DFT results

PbSnO3 (Cmcm), (110) surface, 12.4 Å film / PBEsol0 / calculated band gap: 3.5 eV; vs expt.: bulk PbSnO3 (Fd-3m): band gap = 2.8 eV (powder, UV-vis diffuse reflectance)
C15 YIr2, substitutional Cu impurity at the Ir site, 1/16 substitution / DFT (LDA) / density of states within about 0.4 eV of the Fermi level: 0.694 states/eV per atom
TiSn2Se6, I substituting for Se (next to 3 Sn) in a sheet, 1 in 18 / DFT-PBEsol / density of states within about 0.4 eV of the Fermi level: 0.220 states/eV per atom
PbSb2O6 (#162), (11-20) surface, 8.1 Å slab / CHGNet 0.3.0 (machine-learned potential) / surface energy: 0.8 J/m2
NbVS2Se2, two-dimensional (2D) nanosheet / DFT-PBE (remark: doubtful) / net magnetic moment: 0.2 μB/atom
MgCd3O4 (#38), (010) surface, 8.6 Å slab / DFT-PBEsol / surface energy: 0.8 J/m2
Mo4TeSeS6, two-dimensional (2D) nanosheet / DFT (LDA) / calculated band gap: 1.5 eV
Pb4CdTe5 (#87) / PET-OMAD-S (machine-learned potential) / elastic constant C44: 9.43 GPa / Poisson's ratio (Hill average): 0.298 / longitudinal speed of sound in a polycrystal: 2.886 km/s / transverse speed of sound in a polycrystal: 1.547 km/s / elastic Debye temperature: 161.9 K
AlB2N3 (#8) / GLLB-SC / calculated smallest direct gap: 5.747 eV
greenockite (CdS), (11-20) surface, 6.2 Å slab / PET-OMat-S (machine-learned potential) / surface energy: 0.3 J/m2
Si4Sn3Ge (#215), substitutional Sb impurity at the Sn site, 16.7% Sb-doped / SCAN / density of states within about 0.4 eV of the Fermi level: 0.243 states/eV per atom
scheelite-type RbTcO4 (#88), (001) surface, 9.8 Å slab / MS2 / calculated smallest direct gap: 3.825 eV
HgZnO2 (#156), substitutional P impurity at the O site (4-fold site), 1/18 substitution / DFT-PBEsol / lattice constant a: 3.373 Å / lattice constant c: 5.922 Å / mean distance from the doped site to its 4 nearest neighbours: 2.322 Å / change in volume per atom: 2.988 %
BaCa5 (#12), (100) surface, 9.8 Å slab / DFT-r2SCAN / work function: 2.8 eV
In3GaP4 (#215) / PET-OMAD-S (machine-learned potential) / volume: 24 Å³/atom
Ta4WTiC6 (#12), (010) surface, 4.7 Å slab / DFT-PBE / mean distance to the nearest neighbour: 2.164 Å / distance between the film's outermost nuclei: 3.149 Å / shortest distance between two atoms: 2.113 Å